{"formula": "YI3", "sg": "No. 176", "xc": "r2SCAN", "theoretical lowest direct band-gap energy E_dir [eV]": 2.707}
{"formula": "Lu5Cu4Al", "sg": "No. 123", "xc": "PBEsol", "electronic DOS in a window of about ±0.2 eV centered on the Fermi energy [states/eV per atom]": 0.577}
{"formula": "La4PTe3", "sg": "No. 166", "xc": "PBEsol", "volume [Å³ per atom]": 31.0}
{"formula": "gamma''-NbNi3", "sg": "I4/mmm", "xc": "PBEsol", "E_form [eV per atom]": -0.33, "measured": "NbNi3 (δ): formation enthalpy -130 kJ/mol"}
{"formula": "Lu2S2Te", "sg": "No. 71", "case": "on the lattice of In2S2Te", "xc": "PBEsol", "theoretical band gap [eV]": 0.72}
{"formula": "V2Si5C7", "sg": "No. 160", "xc": "r2SCAN", "magnetic moment per atom [Bohr magnetons per atom]": 0.12}
{"formula": "Co3Sb", "sg": "No. 221", "xc": "WC", "incompressibility [GPa]": 224}
{"formula": "Ti3Ga7", "sg": "No. 12", "xc": "MACE-MPA-0 (machine-learned potential)", "Voigt–Reuss–Hill shear modulus [GPa]": 61.23, "E_Hill [GPa]": 154.5, "Poisson's ratio (Hill)": 0.262, "aggregate compressional wave velocity VP [km/s]": 5.322, "shear sound speed (polycrystalline) [km/s]": 3.025, "Debye temperature ΘD from the average sound velocity [K]": 400.0}
{"formula": "AgBC4N4", "sg": "P-43m", "case": "+1.6% uniaxial strain along [001]", "xc": "r2SCAN", "remark": "doubtful", "harmonic mean of the directional hole effective masses [m₀]": 4.487}
{"formula": "Zr5Ni4Al", "sg": "P4/m", "xc": "EAM (force field)", "Voigt–Reuss–Hill shear modulus [GPa]": 33.59, "E_Hill [GPa]": 92.01, "elastic stiffness c11 [GPa]": 152.5, "elastic stiffness c12 [GPa]": 82.17, "elastic stiffness c13 [GPa]": 115.5, "elastic stiffness c33 [GPa]": 131.3}
{"formula": "Ag2TeCl6", "sg": "No. 148", "case": "+1% biaxial strain in the (11-20) plane, other dimensions held", "xc": "PET-OMAD-S+D3(BJ) (machine-learned potential)", "total energy per atom referenced to zero strain [meV/atom]": 0.634, "avg. in-plane stress (+ = tension) [GPa]": 0.435}
{"formula": "Ni4Mn3Fe", "sg": "I4/mmm", "xc": "AM05", "remark": "doubtful: it includes the strain energy of another functional's geometry", "E_form [eV per atom]": 0.07}
{"formula": "SrI2", "sg": "R-3m", "xc": "rev-vdW-DF2", "volume [Å³ per atom]": 45.1, "measured": "SrI2 (Pbca): volume 41.45 Å³/atom (diffraction)"}
{"formula": "LaPb", "sg": "No. 221", "case": "on the lattice of LaIn", "xc": "r2SCAN", "electronic DOS in a window of about ±0.2 eV centered on the Fermi energy [states/eV per atom]": 1.285, "average vF [10⁵ m/s]": 4.221, "elastic stiffness c11 [GPa]": -1.97, "elastic stiffness c12 [GPa]": 92.35, "elastic stiffness c44 [GPa]": -19.08}
{"formula": "PbSnSSe", "sg": "Pmm2", "xc": "LDA", "volume [Å³ per atom]": 24.9}
{"formula": "ZnBeSeTe", "sg": "No. 156", "xc": "PBEsol", "E_form [eV per atom]": -0.47}
{"formula": "In2S3", "sg": "No. 9", "case": "-1.5% uniaxial strain along [010]", "xc": "MACE-MPA-0 (machine-learned potential)", "total energy per atom referenced to zero strain [meV/atom]": 0.579, "uniaxial stress (+ tensile, − compressive) [GPa]": -0.450}
{"formula": "AuVF6", "sg": "No. 148", "case": "+3% uniaxial strain along [0001]", "xc": "M05-2X", "theoretical lowest direct band-gap energy E_dir [eV]": 5.155}
{"formula": "Ag2CuInS4", "sg": "No. 121", "case": "+1.6% biaxial strain in the (001) plane, other dimensions held", "xc": "PET-OMat-S (machine-learned potential)", "total energy per atom referenced to zero strain [meV/atom]": 4.273, "avg. in-plane stress (+ = tension) [GPa]": 1.834}
{"formula": "LiAgAl2Sn2Se8", "sg": "No. 44", "xc": "LDA", "remark": "doubtful: it includes the strain energy of another functional's geometry", "E_form [eV per atom]": -0.61}
{"formula": "FeSc2Si2", "sg": "No. 127", "case": "on the lattice of FeTi2Si2", "xc": "r2SCAN", "magnetic moment per atom [Bohr magnetons per atom]": 0.17}
{"formula": "BaAl2Ga2O7", "sg": "P63/m", "case": "at 4.5 GPa", "xc": "PBEsol", "harmonic mean of the directional hole effective masses [m₀]": 2.158, "Voigt–Reuss–Hill shear modulus [GPa]": 77.17, "E_Hill [GPa]": 201.3, "elastic stiffness c11 [GPa]": 270.5, "elastic stiffness c12 [GPa]": 137.2}
{"formula": "Ga3Al2P4Sb", "sg": "No. 44", "xc": "OFR2", "remark": "doubtful: it includes the strain energy of another functional's geometry", "E_form [eV per atom]": -0.42}
{"formula": "Co2PtPd", "sg": "Pmmm", "case": "on the lattice of Co2PtCu", "xc": "LDA", "orbital part of the moment on the most strongly magnetic element [μB]": 0.064}
{"formula": "Hf3Ta2Co2", "sg": "No. 12", "case": "at 8 GPa", "xc": "AM05", "electronic DOS in a window of about ±0.2 eV centered on the Fermi energy [states/eV per atom]": 0.780}
{"formula": "Hf6NiPt", "sg": "Pm-3", "case": "on the lattice of Nb6NiPt", "xc": "r2SCAN", "electronic DOS in a window of about ±0.2 eV centered on the Fermi energy [states/eV per atom]": 0.913}
{"formula": "Ni3Ga", "sg": "No. 139", "xc": "r2SCAN", "incompressibility [GPa]": 205}
{"formula": "Ta5Bi", "sg": "Cmmm", "xc": "r²SCAN+D3(BJ)", "remark": "doubtful: it includes the strain energy of another functional's geometry", "E_form [eV per atom]": 0.13}
{"formula": "Hg2Zn3S5", "sg": "No. 160", "xc": "Stillinger-Weber (force field)", "lowest optical phonon frequency at Γ (imaginary shown as negative) [cm⁻¹]": 33.78}
{"formula": "Ta2NbVC3", "sg": "No. 8", "xc": "r2SCAN", "volume [Å³ per atom]": 11.9}
{"formula": "Ti2WP2", "sg": "No. 127", "case": "on the lattice of Ti2WB2", "xc": "PBEsol", "theoretical band gap [eV]": 0.00}
{"formula": "HfO3", "sg": "No. 166", "xc": "LDA", "electronic DOS in a window of about ±0.4 eV centered on the Fermi energy [states/eV per atom]": 1.179}